Pd2AgZn (space group I4/mmm) by r2SCAN => mean atomic volume 15 Å^3/atom
Ga2Al3SI9 (space group P1, No. 1) by r2SCAN => shear modulus 3 GPa, modulus of elasticity in tension 8 GPa
Mn2AsF (space group I212121, No. 24) by r2SCAN => mean atomic volume 17 Å^3/atom
Na2LiTaNb2O6 (space group R3m) by r2SCAN => E_f -2.5 eV atom⁻¹
O3-NaScO2 by HSE06 => total magnetic moment per atom 0.0 μB per atom
CsRbMgGeTe4 (space group C2) by r2SCAN+rVV10 => modulus of elasticity in tension 16 GPa
intermetallic NaCa2 (space group P-3m1, No. 164) by r2SCAN => B0 14 GPa
ordered Mg0.25Hg0.75As4 (space group P1, No. 1) by r2SCAN => E_f 0.0 eV atom⁻¹
intermetallic TiRuIr6 (space group Fm-3m, No. 225) by r2SCAN => volumetric mass density 19.11 g cm⁻³, formation energy with respect to competing phases -3 meV per atom, cohesive energy of the solid 7.13 eV atom⁻¹, electronic DOS g(EF) 0.67 per eV per atom
MoO3 (space group R-3), temperature: 900, bands: hse06, carriers: electrons, doping: 19 by perturbation theory (r2SCAN) => electronic dielectric constant supplied to AMSET 5.2
intermetallic Li3Mn3Sn2 (021) (space group Cmmm, No. 65) by r2SCAN => E_surf 0.9 J/m2
Pb4MgTeSe4 (space group I4/m, No. 87) by HSE06 => calculated band gap Eg 1.3 eV
HfPo2O6 (space group Immm, No. 71) by HSE06 => optical permittivity ε_opt 6.36, frequency of the lowest-lying optic mode at the zone centre -34 cm^-1, highest phonon frequency at Γ with the non-analytical term correction 605 cm^-1
strontium lanthanum ruthenium oxide (SrLaRu2O6) (space group Pmn21, No. 31), (010)-oriented surface by r2SCAN => work function Φ 4.3 eV
intermetallic PtPb (space group P63/mmc, No. 194) by r2SCAN => mean atomic volume 22 Å^3/atom [lab value: volume = 21.49 Å³/atom (diffraction)]
Rb3Au3Zn4 (space group P-3m1), (11-26) surface by r2SCAN => E_surf 0.4 J/m2